{"compound": "Co2Ni3Cu", "space_group": "Cm, #8", "method": "DFT (PBE)", "enthalpy of formation [eV per atom]": 0.0}
{"compound": "WMoSe4", "space_group": "Pmmn, #59", "system": "freestanding sheet, 2 layers", "method": "HSE06@PBE", "calculated minimum direct band gap [eV]": 1.818, "observed": "bulk WMoSe4 (alloy, P63/mmc): smallest direct gap 1.6 eV (80 K, reflectance)"}
{"compound": "TiSnSi2O8", "space_group": "P3m1, #156", "method": "WC", "remark": "doubtful: it includes the strain energy of another functional's geometry", "enthalpy of formation [eV per atom]": -2.4}
{"compound": "SnSb", "space_group": "I-4m2, #119", "system": "(100) surface plane, 11.9 Å film", "method": "DFT (PBE)", "near-Fermi-level density of states (DOS, window half-width ≈ 0.2 eV) [states/eV per atom]": 0.471}
{"compound": "BaHg", "space_group": "Pm-3m, #221", "system": "(110) surface plane, 11.6 Å film", "method": "PW91", "calculated electronic band gap [eV]": 0.0, "observed": "bulk BaHg (CsCl type, Pm-3m): band gap 0 eV (a metal, no gap)"}
{"compound": "ZrTiN2", "space_group": "P4/mmm, #123", "system": "B dopant on a N site (next to 2 Ti and 4 Zr), 1 in 16", "method": "PBEsol+U", "near-Fermi-level density of states (DOS, window half-width ≈ 0.4 eV) [states/eV per atom]": 0.397}
{"compound": "RuO2", "space_group": "P42/mnm", "system": "neutral Ru vacancy, 24-atom cell, O-rich", "method": "DFT (PBE)", "remark": "doubtful: it includes the strain energy of another functional's geometry", "formation energy E_f [eV]": -0.3}
{"compound": "WMoN2", "space_group": "Pmm2", "system": "neutral N vacancy (next to 2 Mo and 4 W), 32-atom cell", "method": "DFT (PBE)", "near-Fermi-level density of states (DOS, window half-width ≈ 0.4 eV) [states/eV per atom]": 0.446}
{"compound": "AlS", "system": "Sn dopant on an Al site in a sheet, 1 in 18", "method": "DFT (LDA)", "remark": "doubtful", "net spin magnetic moment per cell [μ_B]": 0.419, "maximum local spin moment [μ_B]": 0.029}
{"compound": "SnGe3Si12", "space_group": "P1", "system": "neutral Cu interstitial, 32-atom cell, from the pure elements", "method": "MACE-MPA-0 (machine-learned potential)", "formation energy E_f [eV]": 1.1}
{"compound": "β-CuI", "space_group": "P6_3mc, #186", "system": "Cd dopant on a Cu site, 1 in 18", "method": "PBE0", "remark": "doubtful", "net spin magnetic moment per cell [μ_B]": 1}
{"compound": "TaSiC2", "space_group": "R3m, #160", "system": "(11-20) surface plane, 8.0 Å film", "method": "PET-OMat-S (machine-learned potential)", "surface energy per unit area [J/m2]": 1.9}